Calculated properties

Q: What does r2SCAN give for Tb6Zr6N11 (space group Cm)?
A: The mass density is 8.58 g/cm^3, the decomposition energy (negative if stable) is 15 meV per atom and the DOS at the Fermi level is 0.26 per eV per atom.

Q: What does HSE06 give for Ca3Gd10Zr3S24 (space group P2/m)?
A: The calculated energy band gap is 0.94 eV.

Task: estimate the r2SCAN+rVV10 result for Hg2(S2)(SO4) (space group C2).
Answer: E_f -0.84 eV/atom

Task: estimate the r2SCAN result for InBO3 (space group R32).
Answer: mass density 5.38 g/cm^3 and cohesive energy per atom 5.62 eV/atom

Q: What does r2SCAN give for Cs2SiTe3 (space group C2/m)?
A: The E_f is -0.86 eV/atom.

Q: What does r2SCAN+rVV10 give for Ag3VSe4 (space group Pmn21) (elements: metals)?
A: The formation energy of the most stable exchange antisite pair is 2.27 eV.

Task: estimate the r2SCAN result for the CaSi2Se5 (100) surface (space group Cmce).
Answer: surface energy 0.18 J m-2

Q: What does r2SCAN give for Ru2AlGe (space group Fm-3m)?
A: The cell volume per atom is 13.3 Å3/atom.

Task: estimate the r2SCAN result for NaBa3Cu5Ag (space group P21/m).
Answer: E_f 0.02 eV/atom

Task: estimate the r2SCAN result for Nb2S3 (space group P6322).
Answer: shear modulus 73 GPa and Young's modulus E 177 GPa

Task: estimate the r2SCAN result for PbHfO3 (space group R3c).
Answer: cell volume per atom 14.2 Å3/atom
As measured, PbHfO3 (Pbam) has a volume of 14.12 Å³/atom (diffraction).

Task: estimate the r2SCAN result for MoTe (space group P63/m).
Answer: shear modulus 9 GPa and Young's modulus E 23 GPa